r2SCAN+D3(BJ) run on MoW2N6 [C222] finished: V/N = 20.5 Å³/atom
DFT (r2SCAN) run on CaLa₂Ir [R3m] finished: near-Fermi-level density of states (DOS, window half-width ≈ 0.2 eV) = 0.981 states/eV per atom, ⟨vF⟩ = 3.188 10⁵ m/s
DFT (PBEsol) run on Y₂SnC [R3̄m] (remark: without LO-TO splitting) finished: highest phonon wavenumber at q = 0 (without LO–TO splitting) = 457 cm-1
DFT (PBEsol) run on Mg₃BeO₄ [P6₃mc] finished: average electron effective mass = 0.39 m₀
DFT (PBEsol) run on YSc₂In₂N₅ [R3̄m] finished: formation enthalpy = -1.12 eV per atom
DFT (r2SCAN) run on Hg₇S₄Se₃ [R3m] finished: formation enthalpy = -0.23 eV per atom
hybrid DFT (HSE06) run on Hg₃ZnSTe₃ [R3m], biaxial ε∥ = -1.2%, (112̄0) plane finished: calculated Eg^dir = 0.495 eV, strain energy per atom = 2.061 meV atom⁻¹, direction-averaged in-plane stress σip (positive for tension) = -0.867 GPa
DFT (PBEsol) run on Bi2InTe2Se2Cl [Cm] finished: bulk modulus B0 = 23 GPa
PBEsol+SOC run on rhombohedral LaFeO₃ finished: near-Fermi-level density of states (DOS, window half-width ≈ 0.2 eV) = 0.587 states/eV per atom, largest local magnetic moment (spin contribution) = 3.184 μ_B, max. abs. orbital moment on a single atom = 0.061 μ_B; vs expt.: LaFeO3 (Pnma): ordered moment 4.65 μB (for Fe, 43 K, neutron powder diffraction)
hybrid DFT (HSE06) run on NbGa [Cmmm] finished: near-Fermi-level density of states (DOS, window half-width ≈ 0.2 eV) = 0.359 states/eV per atom, ⟨vF⟩ = 6.475 10⁵ m/s
MACE-MPA-0 (machine-learned potential) run on LiSc₂AuO₂Te₂ [P4̄m2] finished: minimum optical phonon frequency ω_min at the Γ point (imaginary modes negative) = 30.17 cm-1
Stillinger-Weber (force field) run on Cd₂HgZnS₄ [P4̄m2] finished: V/N = 23.5 Å³/atom
DFT (r2SCAN) run on Tl₃TaS₄ [I4̄3m] finished: minimum optical phonon frequency ω_min at the Γ point (imaginary modes negative) = 25.43 cm-1, average ε∞ = 6.111, mean long-wavelength refractive index = 2.472, birefringence (ne − no) = 0.000
DFT (PBEsol) run on Zr₃AgAl₃Si₂ [P6̄2m] (remark: without LO-TO splitting) finished: highest phonon wavenumber at q = 0 (without LO–TO splitting) = 357 cm-1
MACE-MPA-0 (machine-learned potential) run on AsPO₄ [Cmcm] (remark: doubtful: it relaxed to a cell whose proportions differ from the given one's by over 8%) finished: minimum optical phonon frequency ω_min at the Γ point (imaginary modes negative) = -39.40 cm-1
DFT (r2SCAN) run on KCO₃ [R3̄c] finished: near-Fermi-level density of states (DOS, window half-width ≈ 0.2 eV) = 1.086 states/eV per atom
DFT (PBEsol) run on LaPtPdIn [R3m] finished: minimum optical phonon frequency ω_min at the Γ point (imaginary modes negative) = 72.54 cm-1
PET-OMat-S (machine-learned potential) run on Ti₃AuN [Pm3̄m], +3% (001) biaxial strain, out-of-plane dimension fixed (remark: without LO-TO splitting) finished: highest phonon wavenumber at q = 0 (without LO–TO splitting) = 616 cm-1
hybrid DFT (HSE06) run on Ag₂Au₂SnPbO₄ [C2], biaxial ε∥ = -0.5%, (001) plane finished: calculated Eg^dir = 1.790 eV
MACE-MPA-0 (machine-learned potential) run on Mo₂RuAl₃ [P6₃/mmc] finished: bulk modulus B0 = 181 GPa
LAK run on TaNb [Fd-3m] finished: formation enthalpy = 0.02 eV per atom
SevenNet-l3i5 (machine-learned potential) run on Ti₂Ag₅Au [Cmmm] finished: V/N = 17.6 Å³/atom
DFT-LDA run on CoPb₂I₆ [C2/m] finished: net magnetic moment μ = 0.33 μB/atom
PET-MAD-S 1.6 (machine-learned potential) run on CsZn4Bi3 [P4/mmm] finished: V/N = 29.7 Å³/atom